Simulation summary

Q: What does r2SCAN+rVV10 give for Tl replacing Al in 2H-copper(I) aluminate (1 in every 18 substituted)?
A: The calculated widest gap near the Fermi level is 1.929 eV and the calculated gap between filled and empty levels is 1.929 eV.

Q: What does GW (G0W0@r2SCAN) give for CdHg3Zn2Te6 (Pm)?
A: The calculated widest gap near the Fermi level is 0.596 eV and the calculated gap between filled and empty levels is 0.596 eV.

In the lab, undoped SrTiO3 (Pm-3m) shows a band gap of 3.2 eV (powder, photoelectrochemical photocurrent spectrum).
Q: What does hybrid DFT (HSE06) give for Ca replacing Sr in cubic strontium titanium oxide (1 in every 8 substituted) (remark: doubtful: the cell's symmetry or starting geometry may have kept it from a lower structure)?
A: The calculated widest gap near the Fermi level is 3.353 eV and the calculated gap between filled and empty levels is 3.353 eV.

Q: What does hybrid DFT (HSE06) give for C replacing N (next to 1 Al and 3 Ga) in rhombohedral ordered Ga0.5Al0.5N (R3m) (1 in every 16 substituted)?
A: The calculated widest gap near the Fermi level is 2.911 eV and the calculated gap between filled and empty levels is 0.000 eV.

Q: What does r2SCAN+D4 give for a neutral Cl vacancy (site 1 of 2) in Na3LuCl6 (R3) (30-atom cell)?
A: The calculated widest gap near the Fermi level is 3.982 eV and the calculated gap between filled and empty levels is 0.884 eV.

Task: estimate the DFT-PBEsol result for majindeite (Mg2Mo3O8) (remark: doubtful: a label or description may not fit the structure that was computed).
Answer: calculated widest gap near the Fermi level 0.829 eV and calculated gap between filled and empty levels 0.829 eV

Q: What does DFT (r2SCAN) give for Al substituting for Zn (site 4 of 5) in Hg3Zn5S8 (Pm) (1 in 10)?
A: The calculated widest gap near the Fermi level is 1.103 eV and the calculated gap between filled and empty levels is 0.000 eV.

Task: estimate the r2SCAN+D3(BJ)-ATM result for N substituting for O (site 2 of 8) in HfTi2VO8 (Cm) (1 in 32).
Answer: calculated widest gap near the Fermi level 1.061 eV and calculated gap between filled and empty levels 0.000 eV

Task: estimate the DFT (r2SCAN) result for Sn replacing In (site 1 of 2) in hexagonal In2AlAs3 (P63mc) (1 in every 16 substituted) (remark: doubtful).
Answer: calculated widest gap near the Fermi level 0.390 eV

Task: estimate the hybrid DFT (HSE06) result for As replacing O (3-fold site) in monoclinic YSeO3F (P21/m) (16.7% As-doped).
Answer: calculated widest gap near the Fermi level 2.297 eV and calculated gap between filled and empty levels 0.000 eV

Q: What does PBE0-1/3 give for Ge replacing B (site 2 of 2) in beta-NiB4O7 (6.25% Ge-doped) (remark: doubtful)?
A: The calculated widest gap near the Fermi level is 1.782 eV.

Q: What does hybrid DFT (HSE06) give for BaHBr2 (P2/m)?
A: The calculated widest gap near the Fermi level is 5.789 eV and the calculated gap between filled and empty levels is 5.789 eV.

Q: What does LDA+U give for the neutral N vacancy in cubic K2NaCoN6O12 (Fm-3) (44 atoms per supercell)?
A: The calculated widest gap near the Fermi level is 0.840 eV and the calculated gap between filled and empty levels is 0.840 eV.

Task: estimate the hybrid DFT (HSE06) result for Cd replacing Ga (site 2 of 2) in rhombohedral Ga4Al3Sb7 (R3) (1 in every 8 substituted).
Answer: calculated widest gap near the Fermi level 1.127 eV and calculated gap between filled and empty levels 0.000 eV

Q: What does hybrid DFT (HSE06) give for neutral interstitial Al in hexagonal MgGd3AlS7 (P63) (24 atoms per supercell)?
A: The calculated widest gap near the Fermi level is 1.949 eV, the calculated gap between filled and empty levels is 0.156 eV, the net spin moment of the cell is 43 μB and the largest spin moment on one atom is 7.226 μB.

In the lab, CdSe0.6Te0.4 (hexagonal, P63mc) shows a band gap of 1.55 eV (film, optical absorption).
Task: estimate the BEEF-vdW result for tetragonal ordered CdSe0.6Te0.4 (I-4m2).
Answer: calculated widest gap near the Fermi level 0.571 eV and calculated gap between filled and empty levels 0.571 eV

When undoped As2S5 (amorphous) is measured, the optical gap is 2.2 eV (optical absorption edge).
Q: What does evGW0@r2SCAN give for Se substituting for S (site 2 of 3) in As2S5 (C2/c) (10% Se)?
A: The calculated widest gap near the Fermi level is 2.370 eV and the calculated gap between filled and empty levels is 2.370 eV.

Task: estimate the DFT-PBEsol result for Si replacing P in tetragonal GaAl4P4As (I-4) (1 in every 16 substituted).
Answer: calculated widest gap near the Fermi level 1.221 eV and calculated gap between filled and empty levels 0.000 eV

Q: What does r2SCAN+rVV10 give for Bi replacing Te (next to 3 Ba, 2 Ca and 1 Sr) in monoclinic Ba2SrCaTe4 (P2/m) (1 in every 16 substituted)?
A: The calculated widest gap near the Fermi level is 0.921 eV and the calculated gap between filled and empty levels is 0.316 eV.

Q: What does DD-PBE0 give for Ag substituting for Zn in Mg2CdZnO4 (P-4m2) (1 in 8) (remark: doubtful)?
A: The calculated widest gap near the Fermi level is 2.340 eV.

In experiments on undoped CuSiO3 (dehydrated dioptase, R-3), the band gap is 3.52 eV (powder, 300 K, UV-VIS reflectance).
Q: What does DD-RSH-CAM give for Se substituting for O (2-fold site) in CuSiO3 (Pmma) (1 in 18) (remark: not the ground state; doubtful)?
A: The calculated widest gap near the Fermi level is 5.683 eV.

Task: estimate the DFT (LDA) result for a freestanding sheet of ZrTi2Sn2Se10.
Answer: calculated widest gap near the Fermi level 0.243 eV and calculated gap between filled and empty levels 0.243 eV

Q: What does r2SCAN+rVV10 give for the neutral S vacancy in orthorhombic YSO (Cmce) (36 atoms per supercell)?
A: The calculated widest gap near the Fermi level is 2.125 eV and the calculated gap between filled and empty levels is 2.125 eV.

Q: What does HSE06+D3(BJ) give for Br substituting for S (site 3 of 4) in TiSn3S8 (P-3m1) (1 in 24)?
A: The calculated widest gap near the Fermi level is 1.077 eV and the calculated gap between filled and empty levels is 0.000 eV.

Q: What does r2SCAN0 give for tetragonal AgHg2InS4 (I-42m)?
A: The calculated widest gap near the Fermi level is 1.659 eV and the calculated gap between filled and empty levels is 1.659 eV.

Q: What does HSE06+D3(BJ) give for a neutral Ga antisite on the Se site (site 2 of 3) in trigonal In4Ga2Te3Se3 (P3m1) (36 atoms per supercell) (remark: doubtful: a hybrid seldom loses a moment, so this one has probably kept a false state from its start)?
A: The calculated widest gap near the Fermi level is 0.937 eV, the calculated gap between filled and empty levels is 0.000 eV, the net spin moment of the cell is 0.000 μB and the largest spin moment on one atom is 0.000 μB.

Q: What does DFT (r2SCAN) give for Zr replacing Sc in tetragonal RbScO2 (I-42d) (1 in every 8 substituted)?
A: The calculated widest gap near the Fermi level is 4.012 eV and the calculated gap between filled and empty levels is 0.000 eV.

Q: What does hybrid DFT (HSE06) give for a neutral Ga antisite on the B site (site 1 of 3) in monoclinic GaAl4B3N8 (Cm) (32 atoms per supercell)?
A: The calculated widest gap near the Fermi level is 5.591 eV and the calculated gap between filled and empty levels is 5.591 eV.

Q: What does r2SCAN50 give for monoclinic ordered Ge0.6875Si0.3125 (Cm)?
A: The calculated widest gap near the Fermi level is 2.940 eV and the calculated gap between filled and empty levels is 2.940 eV.

Task: estimate the hybrid DFT (HSE06) result for tetragonal Hf3GeO8 (I-42m).
Answer: calculated widest gap near the Fermi level 6.367 eV and calculated gap between filled and empty levels 6.367 eV

Q: What does hybrid DFT (HSE06) give for In4AlP2As3 (Imm2)?
A: The calculated widest gap near the Fermi level is 1.086 eV and the calculated gap between filled and empty levels is 1.086 eV.

In the lab, undoped CdSiP2 (I-42d) shows a band gap of 2.2 eV.
Q: What does hybrid DFT (HSE06) give for Mo substituting for Cd in CdSiP2 (I-42d) (1 in 10)?
A: The calculated widest gap near the Fermi level is 1.338 eV and the calculated gap between filled and empty levels is 1.338 eV.